Task: estimate the DFT-r2SCAN result for tetragonal BaIn3Mg (I-4m2, no. 119) (uniaxially strained by +1.5% along [100]).
Answer: calculated band gap 0.00 eV

Task: estimate the DFT-PBEsol result for tetragonal bismuth oxyselenide (Bi2O2Se) (I4/mmm, no. 139) (uniaxially strained by -1.5% along [100]).
Answer: average volume per atom 18.1 Å3/atom
In experiments on unstrained Bi2O2Se (I4/mmm), the volume is 18.49 Å³/atom (diffraction).

Q: What does DFT-r2SCAN give for AgNi8In3 (R3m) (at 7.5 GPa)?
A: The density of electronic states g(E) within roughly 0.4 eV on either side of the Fermi level is 0.977 states/eV per atom.

Task: estimate the SevenNet-l3i5 (machine-learned potential) result for cubic uranium monobismuthide (UBi) (Pm-3m, no. 221).
Answer: formation energy 0.12 eV atom⁻¹
Experimentally, UBi (Fm-3m) has a formation enthalpy of -0.381 eV/atom (298 K).

Q: What does DFT-r2SCAN give for orthorhombic Ge2NiSi2Ti3 (Pmm2, no. 25)?
A: The lattice parameter a is 3.675 Å, the b is 6.810 Å, the length of lattice vector c is 4.729 Å, the density ρ is 5.664 g cm⁻³ and the average distance from each atom to its closest neighbor is 2.493 Å.

Q: What does CAM-B3LYP give for orthorhombic ordered Ga0.8Al0.2As0.4Sb0.6 (Imm2, no. 44) ((100) biaxial strain, ε = +2%)?
A: The calculated E_g^dir is 3.175 eV.

Q: What does DFT-PBEsol give for AgCdPS4 (I-4)?
A: The bulk modulus B_0 is 35 GPa.

Q: What does DFT-r2SCAN give for monoclinic ordered ZnSe0.2Te0.8 (Cm, no. 8) (uniaxially strained by +3% along [001])?
A: The lattice parameter a is 14.15 Å, the b is 4.240 Å, the length of lattice vector c is 10.74 Å, the density ρ is 5.476 g cm⁻³, the average distance from each atom to its closest neighbor is 2.583 Å and the minimum distance from Te to its nearest neighbors is 2.638 Å.

Q: What does DFT-r2SCAN give for Si3W2C2N3 (R3m) (at 16 GPa)?
A: The density of electronic states g(E) within roughly 0.2 eV on either side of the Fermi level is 0.173 states/eV per atom.

Task: estimate the PBEsol+D3(BJ) result for KPH (P1).
Answer: calculated band gap 1.83 eV

Q: What does PET-OMat-S (machine-learned potential) give for tetragonal MgNiSc2 (P4/mmm, no. 123)?
A: The elastic tensor component C44 is 45.25 GPa, the Poisson's ratio (Voigt–Reuss–Hill average) is 0.281, the polycrystalline longitudinal sound velocity is 5.357 km s⁻¹, the isotropic aggregate V_S is 2.957 km s⁻¹ and the Debye characteristic temperature from elastic data is 362.8 K.

Q: What does AM05 give for monoclinic Al7CoMoRu2 (Cm, no. 8) (remark: doubtful: it includes the strain energy of another functional's geometry)?
A: The formation energy is -0.38 eV atom⁻¹.

Q: What does rev-vdW-DF2 give for trigonal B2C8CdN8 (P-3m1, no. 164)?
A: The average volume per atom is 16.3 Å3/atom.

Task: estimate the DFT-PBEsol result for tetragonal Cu3TiZr2 (P4/mmm, no. 123) (remark: without LO-TO splitting).
Answer: maximum zone-center phonon frequency (no LO-TO splitting) 227 cm⁻¹

Q: What does N12 give for cubic ZrO2 (Fm-3m)?
A: The average volume per atom is 10.7 Å3/atom.
When it is measured, the volume is 10.99 Å³/atom (diffraction).

Task: estimate the r2SCAN+D3(BJ) result for triclinic scandium thiophosphate (ScPS4) (P-1, no. 2).
Answer: average volume per atom 21.7 Å3/atom